Calculated properties

When Hf$_{2}$Ti$_{2}$CN$_{3}$ in Pmm2 is calculated with WC (remark: doubtful: it includes the strain energy of another functional's geometry), the heat of formation is -1.86 eV per atom.
We ran DFT (PBEsol) on KCuAgI$_{3}$ in Pmm2 and found that its atomic volume is 32.4 Å^3/atom.
We ran rigid-ion Morse (force field) on ZnSn$_{2}$O$_{5}$ in Cmcm and found that its atomic volume is 12.9 Å^3/atom.
We ran PBE+D3(BJ) on PdS2 in Pbca and found that its atomic volume is 18.2 Å^3/atom. In the lab, it shows a volume of 18.99 Å³/atom (diffraction).
When HfTi$_{5}$N$_{6}$ in C2/m (+1.6% [100] uniaxial strain) is calculated with MACE-MPA-0 (machine-learned potential), the total energy per atom referenced to zero strain is 3.007 meV per atom and the σ$_{uniaxial}$ (tensile > 0) is 5.954 GPa.
We ran PW91 on Li2Ni2CS in P4mm and found that its calculated energy gap is 0.00 eV.
We ran DFT-LDA on K$_{2}$CaC$_{2}$O$_{6}$ in R-3m (biaxially strained by +3% in the (0001) plane, cell otherwise fixed) and found that its hole effective mass (harmonic mean over directions) is 2.237 m_e, its total energy per atom referenced to zero strain is 11.37 meV per atom and its average in-plane stress (σ$_{xx}$ + σ$_{yy}$)/2 (tensile > 0) is 5.009 GPa.
When L10 NiZn in P4/mmm (biaxially strained by +3% in the (001) plane, cell otherwise fixed) is calculated with DFT (PBEsol) (remark: without LO-TO splitting), the ω$_{max}$(Γ) is 247 cm-1.
We ran WC on B2 NbRu in Pm-3m and found that its density of states within about 0.2 eV of the Fermi energy is 1.528 states/eV per atom and its avg. Fermi velocity v$_{F}$ is 3.308 10⁵ m/s.
When BaSrHf2O6 in P4/mmm, #123 is calculated with DFT-LDA, the atomic volume is 13.6 Å^3/atom.
We ran PET-MAD-S 1.6 (machine-learned potential) on zinc-blende Si$_{0.5}$Ge$_{0.5}$ and found that its Hill shear modulus is 47.42 GPa, its Young's modulus (Voigt–Reuss–Hill average) is 118.3 GPa and its energy per atom referenced to the P3m1 structure is -12.17 meV per atom.
We ran PET-OMat-S (machine-learned potential) on NbRu2Al in Fm-3m and found that its Hill shear modulus is 113.4 GPa, its Young's modulus (Voigt–Reuss–Hill average) is 291.2 GPa, its stiffness matrix element C11 is 382.2 GPa, its stiffness matrix element C12 is 145.5 GPa, its stiffness matrix element C44 is 110.2 GPa and its Poisson's ratio (Voigt–Reuss–Hill average) is 0.284.
We ran DFT (PBE) on Ba$_{2}$SnPbO$_{6}$ in P4/mmm (remark: doubtful) and found that its density of states within about 0.2 eV of the Fermi energy is 0.077 states/eV per atom.
When Hf$_{2}$ZrNbO$_{8}$ in P-4m2 (biaxially strained by +2.4% in the (001) plane, cell otherwise fixed) is calculated with DFT-LDA, the calculated energy gap is 0.00 eV.
We ran MACE-MPA-0 (machine-learned potential) on NiCoAl in F-43m and found that its stiffness matrix element C44 is 20.37 GPa, its Poisson's ratio (Voigt–Reuss–Hill average) is 0.431, its isotropic aggregate V$_{P}$ is 5.141 km/s, its shear sound speed (polycrystalline) is 1.785 km/s and its θ$_{D}$ from elastic constants is 251.4 K.
When Cu$_{4}$Al$_{3}$GaO$_{8}$ in P-3m1 is calculated with MACE-MPA-0 (machine-learned potential), the atomic volume is 10.6 Å^3/atom.